formula, space group, case, theory, remark, result, observed
Zr2SiN4, I-42d, -, PET-OMAD-S+D3(BJ) (machine-learned potential), -, bulk elastic modulus 186 GPa, -
cubic double perovskite Sr2MnMoO6, Fm-3m, -, PBEsol, "doubtful: differences from other cells or methods may come from unequal k-meshes, smearings or other settings", max. atomic spin moment ms 1.692 μB, "Sr2MnMoO6 (P21/c): ordered moment = 4.17 μB (for Mn, 1.8 K, neutron powder diffraction)"
Sb2InP3, P-6m2, -, MACE-MPA-0 (machine-learned potential), -, ΔEf 0.23 eV atom⁻¹, -
RuCoAl2, P4/mmm, -, PBEsol, -, lowest Γ-point phonon frequency excluding acoustic modes (imaginary reported as negative) 183.1 cm-1, -
Na4Cr4PAs3, Pmm2, +2.4% uniaxial strain along [001], PBEsol, -, longest Na–neighbour distance in the first coordination sphere 3.663 Å; mean ε_trans -0.612 %, -
CdMgO2, R-3m, -, PBEsol, -, theoretical density 6.283 g/cm^3; mean distance to the closest neighbouring atom 2.190 Å; lattice parameter a 3.140 Å; unit cell dimension c 15.67 Å; average Cd-site bond length (4 nearest neighbors) 2.333 Å, -
SnGaSbSe4, -, atomically thin sheet, WC, doubtful, valence band maximum below the vacuum level 4.99 eV, -
Ge3Si, Pmn21, -0.75% uniaxial strain along [001], MACE-MPA-0 (machine-learned potential), -, E_strained − E_unstrained 0.462 meV/atom; applied uniaxial stress (σ > 0 for tension) -0.876 GPa, -